When ScCuOSe (space group Pmm2) is calculated with DFT (PBE) (remark: without LO-TO splitting), the highest optical phonon frequency at Γ is 414 cm^-1.

We ran DFT (PBE) on MgCdZnS3 (space group P3m1) (-1.2% biaxial strain in the (0001) plane) and found that its cell parameter a is 3.970 Å, its c-axis length is 19.96 Å, its density is 3.637 g cm⁻³, its mean nearest-neighbor separation is 2.419 Å, its minimum first-shell distance around Zn is 2.347 Å and its longest center-to-vertex distance in the Zn coordination polyhedron is 2.412 Å.

We ran DFT (PBEsol) on ZnCd₃S₂Se₂ (space group Pm) (-2.4% biaxial strain in the (001) plane) and found that its electron effective mass is 0.09 m_0.

When quartz-type GeO₂ is calculated with DFT-LDA, the energy difference ΔE with respect to the I4̄m2 phase is -38.81 meV/atom.

As measured, TiSrO3 (perovskite) has a band gap of 3.2 eV (n-type anode, band-gap light photon energy). We ran RPBE on TiSrO₃ (space group P4mm) and found that its theoretical band gap E_g is 1.92 eV.

We ran DFT (PBE) on ZrHfC₂ (space group P4/mmm) and found that its cell parameter a is 3.308 Å, its c-axis length is 4.679 Å, its density is 9.525 g cm⁻³ and its mean nearest-neighbor separation is 2.339 Å.

We ran DFT (PBE) on Al6Se7 (space group P21/m) and found that its cell parameter a is 8.881 Å, its b is 3.824 Å, its c-axis length is 16.87 Å, its density is 4.208 g cm⁻³, its mean nearest-neighbor separation is 2.548 Å and its β (conventional cell) is 100.2 °.

We ran MACE-MPA-0 (machine-learned potential) on NiPtGe₂ (space group Pmc2₁) (+3.6% biaxial strain in the (001) plane) and found that its strain-induced change in total energy is 14.79 meV/atom and its direction-averaged in-plane stress σ_ip (positive for tension) is 4.001 GPa.

We ran MACE-MPA-0 (machine-learned potential) on In₃ScO₆ (space group R3) (-3% uniaxial strain along [0001]) and found that its strain-induced change in total energy is 5.804 meV/atom and its uniaxial stress σ (positive in tension) is -4.747 GPa.

We ran DFT (PBEsol) on SnIn₄Ag₅ (space group Cm) (-2% biaxial strain in the (010) plane) and found that its V/N is 20.7 Å³ per atom.

We ran DFT (PBEsol) on Al₄GaInN₆ (space group Cm) (+1.6% biaxial strain in the (100) plane) (remark: doubtful) and found that its harmonic mean of the directional hole effective masses is 0.878 m_0.

When Ba2SnTiO6 (space group Amm2) is calculated with DFT (PBEsol), the longest center-to-vertex distance in the Ti coordination polyhedron is 1.951 Å.

When W₄S₅Se₃ (space group Pm) (+1% biaxial strain in the (001) plane) is calculated with r2SCAN+D3(BJ), the longest center-to-vertex distance in the Se coordination polyhedron is 2.538 Å and the lattice strain perpendicular to the (001) planes is -0.386 %.

We ran r2SCAN meta-GGA on Sc₂YN₃ (space group P3̄m1) (+2% uniaxial strain along [0001], other dimensions held) and found that its theoretical minimum vertical band gap is 1.146 eV.

When WPbK₂F₁₂ (space group Cmmm) is calculated with DFT (PBE), the V/N is 20.2 Å³ per atom.

We ran WC on PtBe₁₂ (space group I4/mmm) and found that its DOS near E_F (about ±0.4 eV) is 0.149 states/eV per atom.

We ran DFT-LDA on FeCo2Ni (space group P4/mmm) (-1% uniaxial strain along [100]) and found that its V/N is 10.1 Å³ per atom.

When TiSiC2 (space group P63mc) (+1.6% biaxial strain in the (11-20) plane, other dimensions held) is calculated with DFT (PBE), the mean nearest-neighbor separation is 1.960 Å, the minimum first-shell distance around Si is 1.938 Å and the longest center-to-vertex distance in the Si coordination polyhedron is 1.959 Å.

When Hf3Si3N8 (space group P-6) is calculated with DFT (PBEsol) (remark: doubtful), the harmonic mean of the directional hole effective masses is 4.372 m_0.

In experiments on NbAs (I41md), the volume is 17.39 Å³/atom (diffraction). We ran r2SCAN meta-GGA on NbAs (space group I4₁md) and found that its V/N is 17.6 Å³ per atom.

When PdCu5Sn6 (space group P-3m1) is calculated with PET-OMAD-S (machine-learned potential), the elastic constant C44 is 48.00 GPa, the Hill-averaged Poisson ratio is 0.327, the longitudinal acoustic velocity (polycrystalline average) is 3.976 km/s, the transverse acoustic velocity v_T in polycrystalline form is 2.015 km/s and the θ_D from elastic constants is 254.3 K.

We ran PET-OMat-S (machine-learned potential) on CsCl-type AuLi (space group Pm-3m) and found that its V/N is 15.3 Å³ per atom.

Measurements on GaAs (P63mc) find a highest zone-centre phonon of 267 cm⁻¹ (nanostructure, Raman scattering at room temperature). When wurtzite GaAs (space group P6₃mc) (+3.6% uniaxial strain along [11-20]) is calculated with DFT-LDA (remark: without LO-TO splitting), the highest optical phonon frequency at Γ is 270 cm^-1.

We ran MACE-MPA-0 (machine-learned potential) on TiZrHfN₃ (space group C2/c) and found that its V/N is 11.3 Å³ per atom.

When Cd₂MgSeTe₂ (space group P3m1) (-0.8% uniaxial strain along [1-100]) is calculated with DFT (PBEsol) (remark: doubtful), the average high-frequency dielectric constant is 7.518 and the long-wavelength index of refraction (isotropic average) is 2.742.

We ran DFT (PBE) on Al₇Cu₃Co₂Ru₂ (space group P4mm) (+2.4% biaxial strain in the (001) plane) and found that its total magnetic moment per atom is 0.02 Bohr magnetons per atom.

We ran DFT (PBEsol) on TiSnSe (space group P3m1) and found that its ΔE_f is -0.61 eV/atom.

When Cd₄Se₃Te (space group P3m1) is calculated with DFT (PBE) (remark: doubtful: it includes the strain energy of another functional's geometry), the ΔE_f is -0.54 eV/atom.

We ran PET-MAD-S 1.6 (machine-learned potential) on AlGaSb₂ (space group P4̄m2) and found that its B_0 is 50 GPa.

When In₃La (space group Pm3̄m) is calculated with DFT (PBEsol), the DOS near E_F (about ±0.2 eV) is 0.525 states/eV per atom, the G_Hill is 32.88 GPa, the E_VRH is 83.09 GPa, the elastic constant C11 is 97.41 GPa, the elastic constant C12 is 39.17 GPa and the elastic constant C44 is 35.65 GPa.

We ran SCAN on FeCo3 (space group Cmmm) and found that its total magnetic moment per atom is 2.02 Bohr magnetons per atom.

We ran PBE+D3(BJ) on HfSSe (space group P3m1) (+4.5% shear strain between [0001] and [1-100]) and found that its mean nearest-neighbor separation is 2.577 Å, its minimum first-shell distance around Hf is 2.533 Å and its longest center-to-vertex distance in the Hf coordination polyhedron is 2.673 Å.